Within vdW-DF, MoReSe4 in P-6m2 (remark: doubtful: it includes the strain energy of another functional's geometry) is found to have an E_f of -0.2 eV atom⁻¹.

Within DFT-PBEsol, CaMg₄Yb in #187 (remark: doubtful) is found to have a D(E) averaged from about 0.4 eV below to about 0.4 eV above E_F of 0.674 states/eV per atom.

MgZnO2 in P-4m2 was studied in DFT-PBE, where its mean atomic volume equals 12 Å3/atom.

Pb₃Ti₂SnO₉ in #8 (-1% uniaxial strain along [001]) was studied in mBJ, where its computed minimum direct energy gap equals 2.919 eV.

Within DFT-PBEsol, C54-TiSi₂ (at 3 GPa) is found to have a lattice parameter a of 4.731 angstrom, a cell length b of 8.121 angstrom, a c-axis length of 8.454 angstrom, a theoretical density of 4.255 g/cm^3, an avg. NN distance r_NN of 2.509 angstrom and a shortest bond length from Si to its first coordination sphere of 2.503 angstrom. In experiments on TiSi2 (Fddd), a = 4.8, b = 8.27, c = 8.55 Å (quoted from Rosenkranz and Frommeyer, on the paper's own axes). In experiments on TiSi2 (Fddd) at ambient pressure, the density is 4.07 g/cm³.

ScAl₃N₄ in #221 was studied in DFT-PBEsol, where its mean atomic volume equals 9 Å3/atom.

BaSrNb2O6 in P4/mmm (at 10 GPa) was studied in DFT-r2SCAN, where its lattice parameter a equals 4.005 angstrom, its c-axis length equals 8.004 angstrom, its theoretical density equals 6.556 g/cm^3, its avg. NN distance r_NN equals 2.158 angstrom, its shortest bond length from Nb to its first coordination sphere equals 1.975 angstrom and its longest Nb–neighbour distance in the first coordination sphere equals 2.027 angstrom.

Co₂RuSi in #225 was studied in DFT-PBE, where its magnetic moment equals 0.9 μ_B/atom.

TaNbO5 in Pm (+1.6% biaxial strain in the (001) plane) was studied in DFT-r2SCAN (remark: doubtful), where its direction-averaged hole mass m_h (harmonic mean) equals 2.182 m_0.

Within DFT-r2SCAN, TiVO4 in I-4m2 (started as Pmn21) is found to have an E_f of -2.9 eV atom⁻¹.

RuCuAg in #107 (+1.5% biaxial strain in the (110) plane) was studied in DFT-PBEsol, where its mean atomic volume equals 14 Å3/atom.

Within DFT-r2SCAN, PbTiS₃ in #160 (remark: doubtful: it includes the strain energy of another functional's geometry) is found to have an E_f of -1.0 eV atom⁻¹.

Within DFT (LDA), Ga4Se3S in P3m1 is found to have a computed minimum direct energy gap of 0.771 eV.

BaBr₂ in #225 (on the lattice of BaCl2) was studied in DFT-PBEsol, where its modulus of rigidity (Hill average) equals 12.46 GPa, its Young's modulus (Voigt–Reuss–Hill average) equals 34.69 GPa, its elastic stiffness c11 equals 79.52 GPa, its elastic stiffness c12 equals 40.48 GPa and its elastic stiffness c44 equals 9.15 GPa.

CdHgTe2 in P4/mmm (+0.75% uniaxial strain along [001]) was studied in DFT (LDA), where its mean atomic volume equals 26 Å3/atom.

TlIn3P4 in P3m1 was studied in SevenNet-0 (machine-learned potential), where its modulus of rigidity (Hill average) equals 24.46 GPa, its Young's modulus (Voigt–Reuss–Hill average) equals 63.74 GPa, its elastic stiffness c11 equals 95.42 GPa, its elastic stiffness c12 equals 37.86 GPa, its elastic stiffness c13 equals 35.23 GPa and its elastic stiffness c33 equals 80.07 GPa.

ScAl₃O₆ in #6 was studied in DFT-PBE, where its direction-averaged hole mass m_h (harmonic mean) equals 2.373 m_0.

YHf₂Ta in #25 (-0.8% biaxial strain in the (001) plane) was studied in DFT (LDA), where its D(E) averaged from about 0.2 eV below to about 0.2 eV above E_F equals 1.034 states/eV per atom.

Rb₂SnBrClI₄ in #107 was studied in DFT-r2SCAN, where its E_f equals -1.3 eV atom⁻¹.

SrIBr in #129 was studied in PBE+D3, where its computed minimum direct energy gap equals 3.366 eV. Experiment gives SrIBr (Pnma) an optical gap of 5.7 eV (78 K).

Within HSE06@PBE, GaAl₂As₃ in #119 is found to have a computed minimum direct energy gap of 2.010 eV.

LiZnBiS4 in I-4 (at 0.5 GPa) was studied in HSE06@PBE, where its computed band-gap energy equals 1.5 eV.

SnSiO₄ in #187 (on the lattice of TiSiO4) was studied in DFT-PBE, where its electron effective mass equals 0.60 m_0.

In₃P₂Sb in #156 was studied in PBEsol+SOC, where its computed band-gap energy equals 0.0 eV.